Simulation summary

Crystal & Space group & Case & Method & Remark & Result & expt. \\
\hline
Ba$_{2}$Co$_{4}$La$_{2}$O$_{11}$ & Pmmm & neutral Co-site vacancy (V$_{Co}$) (6-fold site), 38 atoms per supercell, pure elements as reference & DFT-HSE06 & doubtful: it includes the strain energy of another functional's geometry & defect formation energy 3.75 eV & - \\
Ga$_{3}$PdSc$_{4}$ & P4/mmm & neutral antisite Sc on the Ga sublattice (Sc$_{Ga}$) (site 2 of 2), 32 atoms per supercell, pure elements as reference & DFT-HSE06 & doubtful: it includes the strain energy of another functional's geometry & defect formation energy 1.87 eV & - \\
cubic F$_{6}$Rb$_{2}$Ti & - & neutral O interstitial (O$_{i}$), calculated in a cell of 36 atoms & DFT-r2SCAN & - & largest displacement of a host atom 1.034 Å & - \\
CaCuO$_{2}$ & Cmmm & neutral Ca-site vacancy (V$_{Ca}$), calculated in a cell of 32 atoms & DFT-HSE06 & - & density of states within about 0.4 eV of the Fermi energy 0.192 states/eV per atom & - \\
CoIrO$_{6}$Sr$_{3}$ & R$\bar{3}$c & neutral Co-site vacancy (V$_{Co}$), 44 atoms per supercell, pure elements as reference & DFT-PBEsol & doubtful: the run may have ended in a false, metastable or unconverged electronic or spin state & defect formation energy 0.51 eV & - \\
Br$_{2}$ClInSr & P2$_{1}$/m & (010) face, 14.1 Å thick film & DFT-HSE06 & - & average nearest-neighbor distance 2.984 Å; vertical distance between the film's topmost and bottommost nuclei 13.04 Å; smallest interatomic separation 2.846 Å & - \\
Au$_{5}$Hg$_{2}$Pd$_{2}$ & C2/m & - & DFT (LDA) & - & density of states within about 0.4 eV of the Fermi energy 0.336 states/eV per atom & - \\
Mo$_{2}$S$_{5}$Se$_{3}$Sn$_{2}$ & Cm & two-dimensional structure, thickness of 2 layers & HISS & doubtful & ionization potential 5.80 eV & - \\
BiCsSSe & R3m & - & DFT-PBEsol & - & volume 31.3 A^3/atom & - \\
Sc2SeS & P63/mmc & P substituting for Se, 1 in 8 & DFT-PBEsol & - & density of states within about 0.4 eV of the Fermi energy 0.362 states/eV per atom & - \\
BeSe$_{2}$Zn & Pmn2$_{1}$ & (110) face, 10.2 Å thick film & HSEsol & doubtful: it includes the strain energy of another functional's geometry & surface energy σ 0.96 J/m^2 & - \\
TeBr4 & C2/c & neutral Br vacancy (2-fold site), 30-atom cell & DD-r2SCANH & doubtful: differences from other cells or methods may come from unequal k-meshes, smearings or other settings & largest on-site spin moment 0.483 μB & - \\
Zr3Nb4N7 & Cm & neutral Nb vacancy (site 1 of 4), 42-atom cell & HISS & - & density of states within about 0.4 eV of the Fermi energy 0.230 states/eV per atom & - \\
TiFe2Al5 & I4/mmm & Ge substituting for Al (13-fold site), 1 in 20 & DFT-r2SCAN & - & unit cell dimension a 3.853 Å; c-axis length 15.17 Å; mean distance between the dopant and its 13 nearest neighbours 2.772 Å; atomic volume change ΔΩ/Ω$_{0}$ -0.165 % & - \\
As$_{3}$Ca$_{3}$Mg$_{6}$P$_{2}$Sb & P31m & - & DFT-r2SCAN & - & electron effective mass 0.38 m₀ & - \\
As$_{4}$MoP$_{4}$Ta$_{3}$ & Cm & Pb on the Ta site (Pb$_{Ta}$) (next to 5 As, 3 P and 3 Ta), on 1 of 9 sublattice sites & DFT-r2SCAN & - & substitution energy 4.85 eV & - \\
CrF$_{6}$La & Fm$\bar{3}$m & (001) face, 8.4 Å thick film & DFT-PBEsol & - & ionization potential 5.87 eV & - \\
InCu$_{2}$Ce & Fm-3m & - & DFT-PBEsol & - & unit cell dimension a 6.635 Å & a = 6.791 Å (diffraction) \\
CrGaS3 & Cmc21 & - & rev-vdW-DF2 & - & largest on-site spin moment 2.854 μB & - \\
Mo$_{2}$TaW$_{3}$ & P4/mmm & - & MACE-MPA-0 (machine-learned potential) & - & C44 108.7 GPa; Poisson's ratio ν$_{H}$ in the Hill approximation 0.326; longitudinal acoustic velocity (polycrystalline average) 5.692 km s⁻¹; transverse elastic wave velocity in the polycrystal 2.891 km s⁻¹; Debye temperature derived from elastic moduli 380.9 K & - \\
Se$_{2}$Zr & R$\bar{3}$m & two-dimensional structure, thickness of 2 layers & HSE06+D3 & - & calculated min. direct gap 1.876 eV; hole effective mass (harmonic mean over directions) 0.196 m₀ & bulk Se2Zr (P-3m1): smallest direct gap = 1.61 eV \\
Ag$_{5}$La$_{2}$Zn$_{3}$ & C2 & - & DFT-HSE06 & - & calculated band-gap energy 0.00 eV & - \\
TiVO4 & Imm2 & (010) surface, 3.8 Å film & DFT-HSE06 & doubtful & net magnetic moment μ 0.17 μ_B/atom & - \\
Ga$_{2}$SbZr$_{5}$ & Fmmm & - & vdW-DF2 & - & density of states within about 0.4 eV of the Fermi energy 1.157 states/eV per atom & - \\
Co$_{2}$GaHf & Fm$\bar{3}$m & - & OFR2 & - & density of states within about 0.4 eV of the Fermi energy 0.423 states/eV per atom; spin polarization P close to the Fermi level 70.11 %; largest on-site spin moment 0.643 μB & - \\
NbNiRh & Amm2 & (010) face, 7.2 Å thick film & DFT-PBEsol & - & workfunction 4.42 eV & - \\
BaGaLiP$_{2}$ & C2/m & (100) face, 10.8 Å thick film & HSE12 & - & conduction band minimum below the vacuum level 2.36 eV & - \\
HfSe$_{5}$ & Cmcm & - & optB88-vdW & - & volume 26.9 A^3/atom & - \\
Mg$_{2}$RhSi & P6$_{3}$/mmc & (10$\bar{1}$0) face, 3.6 Å thick film & DFT-HSE06 & - & calculated band-gap energy 0.00 eV & - \\
AgLaZn$_{2}$ & Fm$\bar{3}$m & neutral Zn-site vacancy (V$_{Zn}$), calculated in a cell of 32 atoms & DFT-HSE06 & - & density of states within about 0.4 eV of the Fermi energy 0.427 states/eV per atom & - \\
AsBaO$_{8}$PTi & P3 & - & DFT-HSE06 & - & median optical excitation energy 10.90 eV & - \\
Al$_{5}$CoRh$_{4}$ & P4/mmm & Ni on the Co site (Ni$_{Co}$), on 1 of 4 sublattice sites & DFT-PBEsol & - & density of states within about 0.4 eV of the Fermi energy 0.344 states/eV per atom; spin polarization P close to the Fermi level 1.72 %; largest on-site spin moment 0.356 μB & - \\